Simulation summary

C54 TiSi₂ / r²SCAN / ΔHf -0.52 eV/atom; vs measured: formation enthalpy = -170 kJ/mol (give or take 0.029, by high-temperature calorimetry)